Calculated properties

Formula & Symmetry & System & Method & Result & lab value \\
\hline
MgO & - & at 9 GPa & r²SCAN & V/N 8.8 A^3/atom & MgO (Fm-3m) at ambient pressure: volume = 9.31 Å³/atom (296 K, diffraction) \\
monoclinic SbSe$_2$Te$_2$Ti & Pm, monoclinic & - & MACE-MPA-0 (machine-learned potential) & isotropic shear modulus μ (Hill approximation) 7.47 GPa; isotropic Young's modulus in the Voigt–Reuss–Hill (VRH) scheme 18.98 GPa; Poisson's ratio from the Hill-averaged bulk and shear moduli 0.270; v$_L$ (polycrystal) 2.127 km/s; aggregate shear-wave velocity V$_S$ 1.194 km/s; Debye temperature Θ$_D$ from the average sound velocity 126.2 K & - \\
CuGaAl & F-43m & - & PBE & minimum optical phonon frequency ω$_{min}$ at the Γ point (imaginary modes negative) 179.7 cm-1 & - \\
MoSn3S8 & R-3m & -2.4% biaxial strain in the (11-20) plane & PBE & V/N 23.3 A^3/atom & - \\